First-principles data

At the r²SCAN level, the (211) surface plane of Al2SbP [I-42d, no. 122] shows a surface energy of 0.88 J/m2.

At the r2SCAN+U level, LuWO4 [P2/c, no. 13] shows a mass that the first step gives off as O2 of 3.8 %.

According to r²SCAN, Sc3TaO6 [Ia-3] has a calculated band gap of 0.35 eV.

According to r2SCAN+rVV10, Cs2MnF8 [Pnma, no. 62] has a formation energy of -2.27 eV/atom.

At the r²SCAN level, Hf2CN [R-3m, no. 166] shows a formation energy of -1.56 eV/atom.

At the r²SCAN level, Mg3HgO4 [Pm-3m, no. 221] shows a mass that the first step gives off as O2 of 4.7 %.

At the r²SCAN level, spinel Co3Se4 shows a formation energy of -0.34 eV/atom. As measured, Co0.75Se (alloy, γ) has a formation enthalpy of -71.4 kJ/mol (873 K result recalculated to 298 K with estimated heat capacity, isopiestic vapour pressure).

According to r²SCAN, Sc4TaRu5 [P4/mmm, no. 123] has a magnetic moment of 0.00 μB/atom.

According to BEEF-vdW, on RPBE's structures, the (101) surface plane of MnP-type MoAs has an adsorption energy of O by BEEF-vdW of -0.57 eV, an adsorption energy of N by BEEF-vdW of -0.22 eV and an adsorption energy of N less that of O by BEEF-vdW of 0.35 eV.

According to r²SCAN, HfZn2Ge [P4/mmm, no. 123] has a volume of 16.0 Å³/atom.

According to r²SCAN, A15 V3Sn [Pm-3n] (no spin) has a formation energy of -0.10 eV/atom. In the lab, V3Sn (cubic, Pm-3n) shows a formation enthalpy of -66.9 kJ/mol (298 K).

According to r²SCAN, a neutral Zn-site vacancy in Sr2PdZn [Amm2, no. 38] has a change of the net moment by a vacancy of 0.00 μB.

At the r²SCAN level, vuorelainenite (MnV2O4) shows a volume of 10.9 Å³/atom. Experiment gives it a volume of 11.04 Å³/atom (diffraction).

According to HSE, CaCo2O4 [Pnma, no. 62] has a calculated band gap of 3.56 eV.

At the HSE06+D3 level, Tl2CdSnTe4 [I-42m, no. 121] shows a magnetic moment of 0.00 μB/atom.

At the r²SCAN level, BaSm4Si3O12Se [P63, no. 173] shows a bulk modulus of 109 GPa.

At the r²SCAN level, a dilute solid solution of platinum in Ta3AlC [Cmcm, no. 63] shows a heat of solution of Pt of -0.99 eV, a heat of solution of Pt at saturation of 1.46 eV and a change of volume by one atom of Pt of 1.3 Å³.

At the r2SCAN+rVV10 level, Dy2Te5O13 [P-1, no. 2] shows a bulk modulus of 48 GPa.

According to r2SCAN+rVV10, TaCd7Zn8Sn16Sb32 [P-4, no. 81] (remark: the magnetic order is undecided) has a magnetic moment of 0.03 μB/atom.

According to GGA-PBEsol, Nb3NiSi3 [C2/m] has a mean surface energy of the equilibrium shape of 2.22 J/m², a share of the equilibrium shape on its main form of face of 15 %, a flatness of the equilibrium shape of 1.03, an elongation of the equilibrium shape of 1.04, a sphericity of the equilibrium shape of 0.94 and a formation energy of a 5 nm particle of -0.471 eV per atom.

At the r²SCAN level, Na2ZnSnS4 [Pc, no. 7] shows a calculated band gap of 2.64 eV. When Na2ZnSnS4 (tetragonal, I-4) is measured, the band gap is 3.1 eV.

At the the study of a defect in HSE06 (with r2SCAN's lattice and size correction) level, V on Ti's site in TiO2-II [Pbcn] shows a defect's donor level by HSE06, below the conduction-band bottom of 2.17 eV, a defect's acceptor level by HSE06, above the valence-band top of 2.63 eV and a defect's deepest level by HSE06, from the nearer band edge of 2.04 eV.

According to G0W0 with spin-orbit coupling, Cs2HgTe [Fm-3m, no. 225] has a calculated band gap of 2.77 eV.

According to r2SCAN+rVV10, La4RhTe3 [P2/c] has a density of 6.62 g/cm³, an energy above competing phases of 31 meV/atom, a cohesive energy of 5.33 eV/atom and a states at Fermi level of 0.58 per eV per atom.

At the RPBE level, Nb3O [R-3c, no. 167] shows an adsorption energy of C by RPBE of 0.04 eV.

At the r2SCAN+rVV10 level, Hg4Te3S [I-42m, no. 121] shows a magnetic moment of 0.00 μB/atom.

According to r2SCAN+U, Mg4VO5 [C2/m, no. 12] has a bulk modulus of 170 GPa.

According to HSE06, as a correction to r2SCAN, the (001) surface plane of tetragonal GdNbO4 has an electron affinity by HSE06 of 2.85 eV and an ionisation energy by HSE06 of 8.39 eV.

At the r²SCAN level, Fe12Rh [R-3, no. 148] shows a magnetic moment of 2.57 μB/atom.

At the GGA-PBEsol level, MgGa2SiN4 [I-42m, no. 121] shows a calculated band gap of 2.76 eV.

At the HSE level, InAsTe3 [P21/c, no. 14] shows a calculated band gap of 1.09 eV.

At the r²SCAN level, La3Pt5 [P-62m, no. 189] shows a volume of 22.5 Å³/atom.